DFT results

trigonal Cr2NaK3O8 (P-3m1), uniaxial strain ε = -2% along [0001]
functional: PBE
cell parameter a: 5.974 Å
unit cell dimension c: 7.472 Å
ρ: 2.677 g/cc
mean nearest-neighbour distance: 1.930 Å
shortest bond length from Na to its first coordination sphere: 2.392 Å
longest Na bond length in the first coordination shell: 2.392 Å
lab value: unstrained Cr2NaK3O8 (hexagonal, P-3m1): density = 2.767 g/cm³; unstrained Cr2NaK3O8 (P-3m1): a = 5.857, c = 7.521 Å (diffraction)

wurtzite ZnSe (P63mc), +1.5% biaxial strain in the (0001) plane
functional: PBEsol
cell parameter a: 4.039 Å
unit cell dimension c: 6.481 Å
ρ: 5.235 g/cc
mean nearest-neighbour distance: 2.451 Å
shortest bond length from Zn to its first coordination sphere: 2.451 Å
longest Zn bond length in the first coordination shell: 2.462 Å
lab value: unstrained ZnSe (wurtzite, P63mc): a = 4, c = 6.54 Å (300 K), density = 5.266 g/cm³